modified spinel Mg<sub>2</sub>SiO<sub>4</sub> by DFT-r2SCAN => formation energy from the elements -3.04 eV per atom [observed: formation enthalpy = -2142 kJ/mol (β, 298 K, assessed from calorimetry and phase equilibria)]
Ba2Bi3 (Immm), -1% biaxial strain in the (001) plane by DFT-PBEsol (remark: without LO-TO splitting) => maximum zone-center phonon frequency (no LO-TO splitting) 112 cm⁻¹
Si3Sb4 (P63/m) by DFT (LDA) => calculated E<sub>g</sub> 0.00 eV
Al<sub>2</sub>AsSb (Pmn2<sub>1</sub>), 1.5 GPa by DFT-r2SCAN => mean atomic volume 25.5 A^3/atom
BeAg2I3Br (Cm) by DFT (LDA) => calculated E<sub>g</sub> 2.21 eV
BaPdO3 (P63mc), +2.4% uniaxial strain along [11-20] by DFT-r2SCAN => ΔE vs. the undeformed cell 2.727 meV atom⁻¹, applied uniaxial stress (σ > 0 for tension) 2.356 GPa
BaRh<sub>2</sub>O<sub>6</sub> (P-31m) by DFT-r2SCAN => arithmetic mean of the Voigt and Reuss shear moduli 33.81 GPa, Young's modulus (Voigt–Reuss–Hill average) 90.61 GPa, single-crystal elastic constant C11 203.3 GPa, single-crystal elastic constant C12 124.6 GPa, single-crystal elastic constant C13 50.83 GPa, single-crystal elastic constant C33 95.46 GPa
Mg<sub>3</sub>Au<sub>3</sub>Ge (R-3m) by mBEEF => formation energy from the elements -0.45 eV per atom
LiHgBr3 (C2/m) by mTASK => electron effective mass m* 0.70 m0
Rb<sub>4</sub>Na<sub>2</sub>AsP (P-6m2) by PET-OMat-S+D3(BJ) (machine-learned potential) => incompressibility 15 GPa
LuNi<sub>2</sub>B<sub>2</sub>C (I4/mmm), uniaxial [001] strain of +1.5%, laterally clamped by DFT-r2SCAN => nearest-neighbor distance averaged over all atoms 1.849 Å, shortest Lu nearest-neighbour distance 2.430 Å, longest Lu–neighbour distance in the first coordination sphere 2.430 Å
BiNbO<sub>4</sub> (Cmc2<sub>1</sub>), +2.25% uniaxial strain parallel to [010] by DFT-HSE06 => calculated direct band gap 3.974 eV [observed: BiNbO4 (P-1): optical gap = 3.36 eV (at an unstated temperature, by diffuse reflectance, on a polycrystal)]
In<sub>2</sub>SbSe (P4/mmm) by DFT-HSE06 => mean atomic volume 26.4 A^3/atom
CaPdO<sub>3</sub> (P6<sub>3</sub>22) by SCAN+rVV10 => mean atomic volume 13.4 A^3/atom
Ag<sub>4</sub>Br<sub>2</sub>I<sub>5</sub>Cl (Cm) by r²SCAN+D3(BJ) => near-Fermi-level density of states (DOS, window half-width ≈ 0.4 eV) 0.499 states/eV per atom, ω<sub>max</sub>(Γ) of the simulation cell 224.1 cm⁻¹, Ag<sub>2</sub>BrCl<sub>3</sub>–Ag<sub>2</sub>BrI<sub>3</sub> mixing energy (Pm endmembers as reference) -5.893 meV atom⁻¹
BaMgSn2Te4 (P2/m) by DFT-HSE06 (remark: doubtful: it includes the strain energy of another functional's geometry) => formation energy from the elements -0.78 eV per atom
LaYGaZn (F-43m) by DFT-r2SCAN => near-Fermi-level density of states (DOS, window half-width ≈ 0.2 eV) 0.757 states/eV per atom, mean carrier speed at the Fermi energy 3.317 10⁵ m/s, orientationally averaged unscreened plasma frequency 3.484 eV, bulk resistivity × MFP, directional mean 18.44 10⁻¹⁶ Ω m²
PtNi (R-3m) by GAM (remark: without LO-TO splitting) => maximum zone-center phonon frequency (no LO-TO splitting) 245 cm⁻¹
V<sub>2</sub>MoO<sub>8</sub> (Cmm2) by DFT-PBEsol (remark: doubtful) => mean high-frequency relative permittivity 6.428, isotropically averaged refractive index n(λ → ∞) 2.535
chalcopyrite ZnGeAs2 (I-42d) by DFT-HSE06 => calculated E<sub>g</sub> 1.05 eV [observed: band gap = 1.15 eV]
Mg<sub>2</sub>Nb<sub>2</sub>O<sub>7</sub> (C2/m) by DFT-HSE06 => calculated E<sub>g</sub> 4.96 eV
In3AlNAs3 (Cm) by DFT-r2SCAN (remark: without LO-TO splitting) => maximum zone-center phonon frequency (no LO-TO splitting) 478 cm⁻¹
Cd<sub>5</sub>ZnSSe<sub>5</sub> (R3), -1% (0001) biaxial strain by Stillinger-Weber (force field) => mean atomic volume 26.0 A^3/atom
CsLaS2 (P63/mmc) by DFT-PBEsol => incompressibility 40 GPa